First-principles data

At the PBEsol level, monoclinic Sr₂ZnNSb (P2₁/m, no. 11) shows a computed largest energy gap near the Fermi level of 0.322 eV and a computed energy gap between occupied and unoccupied states of 0.322 eV. According to DSH, the neutral point defect Hᵢ in rhombohedral Sr₃Bi₂ (tristrontium dibismuthide) (R-3c, no. 167) (cell size N_atoms = 30) (remark: doubtful) has a computed largest energy gap near the Fermi level of 0.717 eV. At the revM11 level, orthorhombic In₂MnTeO₈ (Cmmm, no. 65) shows a computed largest energy gap near the Fermi level of 7.415 eV, a computed energy gap between occupied and unoccupied states of 7.415 eV and a largest on-site spin moment of 3.066 Bohr magnetons. According to DD-PBE0, the point defect Sn_Te in chalcopyrite silver gallium telluride (1 in every 16 substituted) has a computed largest energy gap near the Fermi level of 0.456 eV and a computed energy gap between occupied and unoccupied states of 0.456 eV. Measurements on undoped AgGaTe2 (chalcopyrite, I-42d) find a band gap of 1.32 eV (300 K). According to HSE06, the neutral point defect Gaᵢ in monoclinic ordered Ga₀.₅Al₀.₅As₀.₂₅Sb₀.₇₅ (C2, no. 5) (cell size N_atoms = 32) has a computed largest energy gap near the Fermi level of 0.970 eV and a computed energy gap between occupied and unoccupied states of 0.000 eV. According to r2SCAN, the neutral point defect V_Cd (site 5 of 6) in rhombohedral Cd₆HgTe₇ (R3m, no. 160) (cell size N_atoms = 42) has a computed largest energy gap near the Fermi level of 0.546 eV and a computed energy gap between occupied and unoccupied states of 0.000 eV. According to r2SCAN+D3(BJ)-ATM, the point defect Y_La (8-fold site) in monoclinic La₂SiO₅ (lanthanum oxyorthosilicate) (P2₁/c, no. 14) (1 in every 8 substituted) has a computed largest energy gap near the Fermi level of 5.099 eV and a computed energy gap between occupied and unoccupied states of 5.099 eV. When La2SiO5 (P21/c) is measured, the optical gap is 4.94 eV (undoped, indirect Tauc plot, diffuse reflectance). According to HSE06, the neutral point defect Hg_Zn in rhombohedral ordered Cd₀.₂₅Hg₀.₅Zn₀.₂₅Te (R3m, no. 160) (cell size N_atoms = 32) has a computed largest energy gap near the Fermi level of 0.521 eV and a computed energy gap between occupied and unoccupied states of 0.521 eV. At the HSE06+D3(BJ) level, the neutral point defect V_Se (site 6 of 7) in trigonal ordered In₀.₁₂₅Ga₀.₈₇₅Te₀.₁₂₅Se₀.₈₇₅ (P3m1, no. 156) (cell size N_atoms = 48) shows a computed largest energy gap near the Fermi level of 0.580 eV and a computed energy gap between occupied and unoccupied states of 0.580 eV. According to rMGGAC, antifluorite sodium selenide has a computed largest energy gap near the Fermi level of 3.365 eV and a computed energy gap between occupied and unoccupied states of 3.365 eV. At the r2SCAN level, tetragonal Mg₃Ga₂Si₃N₈ (P-4, no. 81) shows a computed largest energy gap near the Fermi level of 3.449 eV and a computed energy gap between occupied and unoccupied states of 3.449 eV. According to r2SCAN+rVV10, monoclinic Y₂Sc₂In₃N₇ (C2/m, no. 12) has a computed largest energy gap near the Fermi level of 0.930 eV and a computed energy gap between occupied and unoccupied states of 0.930 eV. According to HISS, rhombohedral ordered Cd₀.₇₅Zn₀.₂₅S (R3m, no. 160) has a computed largest energy gap near the Fermi level of 2.746 eV and a computed energy gap between occupied and unoccupied states of 2.746 eV. At the HSE06 level, the point defect N_O (next to 1 Ti) in monoclinic K₂Ti₂O₅ (potassium dititanate) (C2/m, no. 12) (1 in every 20 substituted) (remark: doubtful) shows a computed largest energy gap near the Fermi level of 2.305 eV. At the GW (G₀W₀@HSE06) level, the point defect Ag_Al (site 1 of 3) in orthorhombic Al₄CO₄ (aluminum tetraoxycarbide) (Cmc2₁, no. 36) (1 in every 24 substituted) (remark: doubtful) shows a computed largest energy gap near the Fermi level of 2.877 eV. At the PBE0 level, WMoS4 (R3m) shows a computed largest energy gap near the Fermi level of 1.875 eV and a computed energy gap between occupied and unoccupied states of 1.875 eV. Experimentally, WMoS4 (alloy, P63/mmc) has a band gap of 1.4 eV (photoluminescence at ambient conditions).